With DFT-r2SCAN, we obtain for tetragonal Mg<sub>2</sub>SSe in I4<sub>1</sub>/amd, No. 141 (under an applied pressure of 2 GPa) a minimum optical phonon frequency ω<sub>min</sub> at the Γ point (imaginary modes negative) of 103.6 cm^-1.

Calculations on trigonal RbHgBiF<sub>6</sub> in P312, No. 149 with DFT-PBEsol (remark: doubtful) yield a directionally averaged hole effective mass (harmonic mean) of 5.241 m0.

Calculations on δ-Pd<sub>2</sub>Al<sub>3</sub> (under an applied pressure of 1.5 GPa) with DFT-HSE06 yield a volume per atom of 15.7 Å3/atom.

Calculations on orthorhombic Mg<sub>2</sub>ZnCdSn<sub>2</sub>O<sub>8</sub> in Imm2, No. 44 with PBE0 yield a calculated smallest direct gap of 4.203 eV, an isotropic shear modulus μ (Hill approximation) of 62.66 GPa, a Young's modulus E in the Hill approximation of 164.6 GPa, a VRH Poisson's ratio of 0.314, a v<sub>L</sub> (polycrystal) of 6.301 km/s and a polycrystalline transverse sound velocity of 3.284 km/s.

Calculations on MnPt4 in I4/m with r2SCAN+SOC (remark: not the ground state) yield a DOS near E<sub>F</sub> (about ±0.2 eV) of 0.906 states/eV per atom, a max. atomic spin moment m<sub>s</sub> of 4.074 μ_B and a largest orbital moment magnitude on any atom of 0.028 μ_B.

With optB86b-vdW+U, we obtain for tetragonal BeZn<sub>3</sub>O<sub>4</sub> in I-42m, No. 121 (under an applied pressure of 5 GPa) a calculated bandgap of 2.26 eV.

Calculations on tetragonal Ti<sub>4</sub>CuAg in P4/mmm, No. 123 (in the unit cell of Ti<sub>4</sub>AuAg) with DFT-HSE06 (remark: without LO-TO splitting) yield a top zone-centre optical mode of 292 cm^-1.

Calculations on rock-salt RbCl with PET-OMAD-S (machine-learned potential) yield a volume per atom of 35.0 Å3/atom. As measured, it has a volume of 35.60 Å³/atom (diffraction).

Calculations on monoclinic Ge<sub>7</sub>Si in Cm, No. 8 (sheared by +6.75% between the [100] and [010] axes) with DFT-r2SCAN (remark: doubtful: the gap is so narrow that the bands may be crossed or inverted) yield a calculated smallest direct gap of 0.272 eV.

Calculations on orthorhombic SnSi<sub>3</sub> in Pmmn, No. 59 ((010)-plane biaxial strain: -1.5%) with GFN1-xTB (tight binding) (remark: without LO-TO splitting) yield a top zone-centre optical mode of 500 cm^-1.

With Stillinger-Weber (force field), we obtain for trigonal Cd<sub>4</sub>HgZnTe<sub>6</sub> in P3m1, No. 156 an isotropic shear modulus μ (Hill approximation) of 18.99 GPa, a Young's modulus E in the Hill approximation of 49.89 GPa, an elastic constant C<sub>11</sub> of 73.61 GPa, an elastic constant C<sub>12</sub> of 33.27 GPa, an elastic constant C<sub>13</sub> of 29.02 GPa and an elastic constant C<sub>33</sub> of 72.33 GPa.

With r2SCAN-L, we obtain for HfNi4 in I4/m a formation energy per atom of -0.29 eV/atom.

Calculations on tetragonal CaAgF<sub>4</sub> in I4/mcm, No. 140 with DFT-PBEsol yield a volume per atom of 13.6 Å3/atom.

Calculations on orthorhombic HfTi<sub>2</sub>SiO<sub>8</sub> in Cmm2, No. 35 (under an applied pressure of 3 GPa) with DFT-PBEsol yield a minimum optical phonon frequency ω<sub>min</sub> at the Γ point (imaginary modes negative) of -144.1 cm^-1.

Calculations on hexagonal SnSe in P6<sub>3</sub>mc, No. 186 with rVV10 yield a volume per atom of 30.3 Å3/atom. Experimentally, SnSe (Fm-3m) has a volume of 27.27 Å³/atom (diffraction).

With MACE-MPA-0 (machine-learned potential), we obtain for rhombohedral Zn<sub>3</sub>GaAlSe<sub>6</sub> in R3m, No. 160 a minimum optical phonon frequency ω<sub>min</sub> at the Γ point (imaginary modes negative) of 15.74 cm^-1.

With DFT-PBEsol, we obtain for TaIrAl in I4mm a K<sub>0</sub> of 224 GPa.

Calculations on trigonal Mg<sub>2</sub>V<sub>4</sub>CN in P-3m1, No. 164 with DFT-PBEsol yield an elastic constant C<sub>33</sub> of 231.1 GPa, an elastic constant C<sub>44</sub> of 78.71 GPa, a VRH Poisson's ratio of 0.201, a v<sub>L</sub> (polycrystal) of 7.584 km/s, a polycrystalline transverse sound velocity of 4.639 km/s and an elastic Debye temperature θ<sub>D</sub> of 651.8 K.

With DFT-r2SCAN, we obtain for monoclinic Rb<sub>2</sub>PdAsP in P2<sub>1</sub>/m, No. 11 ((001)-plane biaxial strain: +2.4%) (remark: without LO-TO splitting) a top zone-centre optical mode of 404 cm^-1.

With DFT-HSE06, we obtain for rhombohedral Ca<sub>2</sub>Rh<sub>3</sub>Zn in R-3m, No. 166 an elastic constant C<sub>33</sub> of 193.6 GPa, an elastic constant C<sub>44</sub> of 34.38 GPa, a VRH Poisson's ratio of 0.326, a v<sub>L</sub> (polycrystal) of 4.876 km/s, a polycrystalline transverse sound velocity of 2.477 km/s and an elastic Debye temperature θ<sub>D</sub> of 316.9 K.

With r2SCAN+D3(BJ), we obtain for monoclinic Au<sub>2</sub>N<sub>2</sub>C<sub>2</sub>SO in Pm, No. 6 a minimum optical phonon frequency ω<sub>min</sub> at the Γ point (imaginary modes negative) of 40.85 cm^-1, a mean high-frequency relative permittivity of 4.477 and a direction-averaged n(0) of 2.116.

With PET-OMat-S (machine-learned potential), we obtain for chalcopyrite-type CuPN<sub>2</sub> (+0.8% strain applied along the [001] axis) a mean phonon thermal conductivity κ<sub>ph</sub> at a temperature of 300 K of 11.19 W/m·K, a κ<sub>L</sub> perpendicular to c at 300 K of 9.484 W/m·K, a c-axis κ<sub>lat</sub> at 300 K of 14.59 W/m·K and a directionally averaged lattice thermal conductivity at 300 K without isotope scattering of 11.22 W/m·K.

With rVV10, we obtain for rhombohedral Hf<sub>2</sub>PtSe<sub>6</sub> in R-3, No. 148 (in the unit cell of Hf<sub>2</sub>ZrSe<sub>6</sub>) a minimum optical phonon frequency ω<sub>min</sub> at the Γ point (imaginary modes negative) of 32.13 cm^-1.

Calculations on monoclinic K<sub>4</sub>H<sub>2</sub>ClBr in P2/m, No. 10 (under an applied pressure of 2 GPa) with DFT-r2SCAN yield an ε(0) of 5.2.

Calculations on NbMo2 in Fmmm with DFT-r2SCAN yield a DOS near E<sub>F</sub> (about ±0.2 eV) of 0.497 states/eV per atom, a ⟨v<sub>F</sub>⟩ of 8.198 10⁵ m/s, an isotropic shear modulus μ (Hill approximation) of 99.65 GPa, a Young's modulus E in the Hill approximation of 262.7 GPa, a VRH Poisson's ratio of 0.318 and a v<sub>L</sub> (polycrystal) of 6.221 km/s.

Calculations on rhombohedral AuIrSe<sub>2</sub> in R-3m, No. 166 with DFT (LDA) yield a calculated bandgap of 0.46 eV.

Calculations on NbAsP in C2/m with N12 yield a minimum optical phonon frequency ω<sub>min</sub> at the Γ point (imaginary modes negative) of 147.2 cm^-1.

With DFT-HSE06, we obtain for tetragonal AgCuAl<sub>4</sub> in P4/mcc, No. 124 a calculated bandgap of 0.00 eV.

Calculations on hexagonal BaCdPb in P6<sub>3</sub>/mmc, No. 194 with PET-OMAD-S (machine-learned potential) (remark: doubtful: it relaxed to a cell whose proportions differ from the given one's by over 8%) yield a volume per atom of 33.4 Å3/atom.

With DFT-PBEsol, we obtain for tetragonal HfTi<sub>2</sub>Zn in P4/mmm, No. 123 a formation energy per atom of -0.10 eV/atom.

Calculations on rhombohedral AuVS<sub>2</sub> in R-3m, No. 166 with DFT-HSE06 yield a calculated bandgap of 0.00 eV.

With r2SCAN+D4, we obtain for orthorhombic BeHgZnS<sub>3</sub> in Imm2, No. 44 (remark: without LO-TO splitting) a top zone-centre optical mode of 546 cm^-1.